LDA gives a 2D sheet of BeSiCTe (space group R3m, No. 160) (2 monolayers) (remark: doubtful) a work function of 5.2 eV. optB86b-vdW gives a neutral Si vacancy (site 2 of 2) in MoSi2C3 (space group P3m1) (24-atom cell) a density of states within about 0.4 eV of the Fermi level of 0.314 states/eV per atom. vdW-DF2 predicts that NiPS3 (space group C2/m, No. 12) has a largest spin moment on one atom of 1.164 μB. Experiment gives it an ordered moment of 1.05 μB (monoclinic layered honeycomb, for Ni, quoted from earlier experiment). GGA-PBEsol gives Ga on the Ge site (GaGe) (site 1 of 2) in HfZrGe2O8 (space group I-4, No. 82) (1 out of 4) (remark: doubtful: it includes the strain energy of another functional's geometry) a substitution energy of 1.2 eV. GGA-PBE predicts that CsRbHfF6 (cesium rubidium hafnium fluoride) (space group P3m1, No. 156) has a mean electronic relative permittivity of 2.166, a long-wavelength refractive index (mean over directions) of 1.472 and a birefringence (extraordinary less ordinary index) of -0.018. LDA predicts that a (11-20)-oriented surface of MgCd2SeTe2 (space group P3m1, No. 156) (9.1 Å thick layer) has an ionization energy of 5.8 eV. GGA-PBE predicts that a (11-20)-oriented surface of MgZn2Te3 (magnesium zinc telluride) (space group P3m1, No. 156) (6.7 Å thick layer) has an electron affinity of 3.5 eV. HSE06@PBE gives a 2D sheet of ordered WS1.5Se0.5 (space group Cm, No. 8) (1-layer) (remark: doubtful) an ionization energy of 5.9 eV. HSE06@PBE gives a (100)-oriented surface of ordered CdS0.5Se0.5 (space group Pmn21, No. 31) (8.4 Å thick layer) an electron affinity of 4.1 eV. GGA-PBEsol predicts that a (001)-oriented surface of ScNbO4 (scandium niobium oxide) (space group I41/a, No. 88) (5.3 Å thick layer) has an electron affinity of 3.5 eV. GGA-PBEsol predicts that LaTe2 (space group Pma2) has a lattice constant a of 9.034 Å, a lattice constant b of 4.501 Å, a lattice constant c of 9.078 Å, a density of 7.091 g/cm³, a mean distance to the nearest neighbour of 3.211 Å and a shortest distance between two atoms of 3.089 Å. In the lab, LaTe2 (Fe2As structure, P4/nmm) shows a density of 6.82 g/cm³. PET-MAD-S 1.6 (machine-learned potential) predicts that a (001)-oriented surface of intermetallic AuCuAl2 (space group P21/m, No. 11) (6.3 Å thick layer) has a surface energy of 1.4 J/m2.